Simulation summary

## Ag2SnGeBr6 (R3), -4.5% uniaxial strain along [0001], other dimensions held
HSE06 hybrid DFT results
remark: without LO-TO splitting
highest optical phonon frequency at Γ: 203 cm-1

## Br2Cs (C2/m)
DFT (PBEsol) results
remark: without LO-TO splitting
highest optical phonon frequency at Γ: 222 cm-1

## Cu2PtTi (Cmmm)
DFT (PBEsol) results
remark: without LO-TO splitting
highest optical phonon frequency at Γ: 255 cm-1

## C6Ta2TiV3 (P4mm)
DFT (PBEsol) results
remark: without LO-TO splitting
highest optical phonon frequency at Γ: 735 cm-1

## MgScSi2 (P4/mmm)
HISS results
remark: without LO-TO splitting
highest optical phonon frequency at Γ: 334 cm-1

## ScAgCd2 (Fm-3m), +1.6% biaxial strain in the (111) plane, other dimensions held
HSE06 hybrid DFT results
remark: without LO-TO splitting
highest optical phonon frequency at Γ: 202 cm-1

## IrPdCuGa (F-43m)
HSE06 hybrid DFT results
remark: without LO-TO splitting
highest optical phonon frequency at Γ: 216 cm-1

## Cd3HgSe2Te2 (Cmm2)
DFT (PBEsol) results
remark: without LO-TO splitting
highest optical phonon frequency at Γ: 175 cm-1

## S3Sc2 (R-3), at 2 GPa
DFT (PBEsol) results
remark: without LO-TO splitting
highest optical phonon frequency at Γ: 362 cm-1

## AlCdSbSe (R3m), -3% biaxial strain in the (0001) plane
HSE06 hybrid DFT results
remark: without LO-TO splitting
highest optical phonon frequency at Γ: 355 cm-1

## Pb4S3Se2Sn (Imm2)
DFT (PBEsol) results
remark: without LO-TO splitting
highest optical phonon frequency at Γ: 220 cm-1

## AgAuCuIn (I-4m2)
HSE06 hybrid DFT results
remark: without LO-TO splitting
highest optical phonon frequency at Γ: 153 cm-1

## Cd4S3Se (Cm)
DFT (PBEsol) results
remark: without LO-TO splitting
highest optical phonon frequency at Γ: 287 cm-1

## CdS2Te3Zn4 (R3m), -1.6% biaxial strain in the (10-10) plane
HSE06 hybrid DFT results
remark: without LO-TO splitting
highest optical phonon frequency at Γ: 330 cm-1

## AuNb (Pmma)
DFT (PBEsol) results
remark: without LO-TO splitting
highest optical phonon frequency at Γ: 205 cm-1

## B2Ir3Sr (P6/mmm)
SG4 results
remark: without LO-TO splitting
highest optical phonon frequency at Γ: 656 cm-1

## BaBi2Hf (R-3m), -2% biaxial strain in the (0001) plane
DFT (PBEsol) results
remark: without LO-TO splitting
highest optical phonon frequency at Γ: 131 cm-1

## CsO2Sc (P4/nmm)
DFT (PBEsol) results
remark: without LO-TO splitting
highest optical phonon frequency at Γ: 758 cm-1

## BCo (P63/mmc), on the lattice of PtB
PET-OMat-S (machine-learned potential) results
remark: without LO-TO splitting
highest optical phonon frequency at Γ: 835 cm-1

## rutile GeO2 (P42/mnm)
vdW-DF-C09 results
remark: without LO-TO splitting
highest optical phonon frequency at Γ: 810 cm-1
expt.: highest zone-centre phonon = 873 cm⁻¹ (rutile-type, 300 K, micro-Raman spectroscopy)

## O2S (Aea2)
r2SCAN+D3(BJ) results
remark: without LO-TO splitting
highest optical phonon frequency at Γ: 1321 cm-1
expt.: highest zone-centre phonon = 1322 cm⁻¹ (infrared absorption)

## BaSe (R3m)
r2SCAN meta-GGA results
remark: without LO-TO splitting
highest optical phonon frequency at Γ: 146 cm-1
expt.: BaSe (Fm-3m): highest zone-centre phonon = 100 cm⁻¹ (infrared reflection TO mode)

## S7SeTi2W2 (P3m1), -1.5% biaxial strain in the (0001) plane
rVV10 results
remark: without LO-TO splitting
highest optical phonon frequency at Γ: 405 cm-1

## ZnZr2Ti (P4/mmm)
PET-MAD-S 1.6 (machine-learned potential) results
remark: without LO-TO splitting
highest optical phonon frequency at Γ: 197 cm-1

## Mg3Te5Zn2 (I-4m2)
r2SCAN meta-GGA results
remark: without LO-TO splitting
highest optical phonon frequency at Γ: 298 cm-1

## 2H-GaP, at 2 GPa
r2SCAN+D4 results
remark: without LO-TO splitting
highest optical phonon frequency at Γ: 391 cm-1
expt.: GaP (F-43m) at ambient pressure: highest zone-centre phonon = 366 cm⁻¹ (300 K, infrared reflectivity)

## Mg2ScZn (P4mm)
PET-OMat-S (machine-learned potential) results
remark: without LO-TO splitting
highest optical phonon frequency at Γ: 236 cm-1

## SrLaZnNbO6 (P1), on the lattice of BaLaZnNbO6
r2SCAN meta-GGA results
remark: without LO-TO splitting
highest optical phonon frequency at Γ: 738 cm-1

## AlB4N5 (I-4m2), at 5 GPa
DFT (PBEsol) results
remark: without LO-TO splitting
highest optical phonon frequency at Γ: 1205 cm-1

## wurtzite InSb
PET-OMat-S (machine-learned potential) results
remark: without LO-TO splitting
highest optical phonon frequency at Γ: 163 cm-1
expt.: InSb (F-43m): highest zone-centre phonon = 184.8 cm⁻¹

## La3Zn2Sn (P4/mmm)
SevenNet-l3i5 (machine-learned potential) results
remark: without LO-TO splitting
highest optical phonon frequency at Γ: 114 cm-1

## Ti2AlC (R-3m), -0.5% biaxial strain in the (11-20) plane
PET-OMat-S (machine-learned potential) results
remark: without LO-TO splitting
highest optical phonon frequency at Γ: 658 cm-1